Simulation summary

According to PET-OMat-S (machine-learned potential), MgHfAs₂ in #122 has a V/N of 28.0 A^3/atom.
According to GFN1-xTB (tight binding), Si2CGe in Cm (-1.2% biaxial strain in the (010) plane) has a V/N of 15.9 A^3/atom.
According to PET-OMat-S (machine-learned potential), β-SrSi₂ in #141 has a V/N of 23.0 A^3/atom. In the lab, it shows a volume of 22.63 Å³/atom (diffraction).
According to SevenNet-l3i5 (machine-learned potential), Hf₂ZrO₆ in #139 has a V/N of 11.1 A^3/atom.